DFT results

Formula  Space group  System  expt.  Functional  Remark  Real part of the refractive index  Optical anisotropy Δn
montebrasite (LiAl(PO4)(OH))  -  -  refractive index = 1.613 (montebrasite, at 589 nm, least principal value)  RPBE  of the electrons alone, at long wavelengths  1.65  0.0314
alpha-CsCl  Pm-3m  on the r2SCAN+rVV10 structure  refractive index = 1.64 (cubic, single crystal, at 589 nm, 298 K)  r2SCAN+rVV10 with independent particles and G0W0's gap, at 589 nm  -  1.63  0.000
CdCl2-type nickelous chloride  R-3m  -  -  PBE0  of the electrons alone, at long wavelengths  1.76  0.308
sanbornite (barium disilicate)  -  -  refractive index = 1.617 (sanbornite (β, orthorhombic), at 589 nm, single value for biaxial crystal)  RPBE  of the electrons alone, at long wavelengths  1.63  0.0283
akermanite dicalcium magnesium disilicate  -  -  refractive index = 1.633 (akermanite, single crystal, at 589 nm, single listed index), size of the birefringence = 0.008 (åkermanite)  revPBE  of the electrons alone, at long wavelengths  1.69  0.0138
BN  F-43m  -  refractive index = 2.1 (zincblende); BN (hexagonal layered (hBN), P63/mmc): size of the birefringence = 0.9 (single crystal, at 250 nm, optically negative, imaging spectroscopic ellipsometry)  PBE+D3  of the electrons alone, at long wavelengths  2.14  0.000
triclinic thallium antimony disulfide  -  -  -  BLYP  of the electrons alone, at long wavelengths  2.57  0.988
Ca4PrO(BO3)3  Cm  -  -  DFT-PBEsol  of the electrons alone, at long wavelengths  1.81  0.0384